Calculated properties

revPBE+D3 run on zincite (zinc oxide) finished: static ε_r = 10.1 [measured: static permittivity 8.33]
LDA run on X2-YSO finished: static ε_r = 11.7 [measured: static permittivity 10.39 (monoclinic, single crystal, along b, 296 K, multi-mode whispering gallery microwave resonator)]